Q: What does PET-OMAD-S (machine-learned potential) give for ScGa3Al2P6 (scandium gallium aluminum phosphide) (space group C222, orthorhombic)?
A: The S-wave velocity of the polycrystalline material is 2.981 km/s and the Debye temperature (elastic) is 360.1 K.

Q: What does HSE06 hybrid DFT give for tantalum metal (001) (space group Im-3m, cubic) (4.9 Å slab)?
A: The WF is 3.7 eV.
As measured, it has a work function of 4.15 eV (single crystal, (001) face).

Q: What does r2SCAN meta-GGA give for Pt substituting for Au in Ti3Ni2Au3 (space group P-62m) (1 in 9)?
A: The electronic DOS in a window of about ±0.4 eV centered on the Fermi energy is 0.769 states/eV per atom.

Q: What does HSE06 hybrid DFT give for the (001) facet of LiCaSb (lithium calcium antimonide) (space group Pnma, orthorhombic) (8.2 Å slab)?
A: The E_vac − E_CBM is 1.8 eV.

Q: What does MACE-MPA-0 (machine-learned potential) give for ordered Ge0.5Si0.5O2 (space group I41md, tetragonal)?
A: The formation energy per atom is -2.3 eV atom⁻¹.

Q: What does rVV10 give for a 2D slab of ordered GaSe0.25S0.75 (space group C2/m, monoclinic) (1L)?
A: The cleaving energy is 0.3 J/m².

Q: What does r2SCAN+D4 give for ordered Cd0.2Hg0.6Zn0.2Se (space group Imm2, orthorhombic) (remark: doubtful: the gap is so narrow that the bands may be crossed or inverted)?
A: The computed smallest valence-to-conduction band gap at the same k-point is 0.026 eV.

Task: estimate the r2SCAN meta-GGA result for Rb2Sn2O3 (rubidium tin oxide) (space group R-3m, rhombohedral).
Answer: unit-cell parameter a 6.118 Å and unit-cell parameter c 15.11 Å
As measured, it has a = 6.086, c = 15.101 Å (diffraction).

Q: What does HSE06+D3 give for a 2D slab of Mo3 S3 Se1 Te2 (space group Cm, monoclinic) (2L) (remark: doubtful)?
A: The ionization potential (IP) is 4.3 eV.

Q: What does rVV10 give for SnPt2O6 (space group C2/m)?
A: The formation energy per atom is -0.9 eV atom⁻¹.

Q: What does PET-OMat-S (machine-learned potential) give for In8Al2AsPSb8 (space group C222)?
A: The Voigt–Reuss–Hill shear modulus is 21.08 GPa, the E_VRH is 54.12 GPa, the frequency of the highest optical mode at Γ in the computed cell is 299.1 cm^-1, the excess enthalpy over a mechanical mixture of I-4m2 In4AlPSb4 and I-4m2 In4AlAsSb4 is -0.403 meV per atom, the ν (Hill average) is 0.284 and the theoretical Vickers hardness (H_v, empirical model) is 3.183 GPa.

Q: What does PET-OMAD-S (machine-learned potential) give for the Ta-Re-Mo-Ir compound Ta4Re2MoIr (space group Pmmm, orthorhombic)?
A: The formation energy per atom is -0.4 eV atom⁻¹.

Q: What does DFT (PBEsol) give for the (110) surface of Ca2PdAu (space group Fm-3m) (10.0 Å film)?
A: The surface energy σ is 0.7 J/m².

Task: estimate the r2SCAN meta-GGA result for the (010) surface of Co3NiCu3 (space group Imm2) (3.5 Å film).
Answer: WF 4.6 eV

Q: What does r2SCAN meta-GGA give for a copper-on-tin substitution in α-PbO2-type stannic oxide (space group Pbcn, orthorhombic) (1 in every 16 substituted)?
A: The substitutional energy is 6.2 eV.

Q: What does HSE06 hybrid DFT give for the (001) surface of Au6Ag2Zn3 (space group C2/m) (10.3 Å film)?
A: The electronic DOS in a window of about ±0.2 eV centered on the Fermi energy is 0.234 states/eV per atom.